DFT results

With r2SCAN+rVV10, we obtain for Cd5 Cs4 Cu2 Se8 [No. 111] a V/N of 28.9 Å^3/atom. Calculations on LiTi2Tc [Fm-3m] with r2SCAN yield a V/N of 14.9 Å^3/atom. Calculations on Li10MnFeN4 [P6/mmm] with r2SCAN yield a density ρ of 2.24 g/cm³, a formation energy ΔEcp relative to the most competing phases of 62 meV atom⁻¹, a cohesive energy of 3.12 eV/atom and a total density of states (TDOS) at EF of 0.07 per eV per atom. When O1 S1 Th1 (P4/nmm) is measured, the band gap is 2.22 eV (single crystal, single-crystal optical absorption). Calculations on O1 S1 Th1 [No. 129] with DD-RSH-CAM with spin-orbit coupling yield a theoretical bandgap energy of 2.14 eV.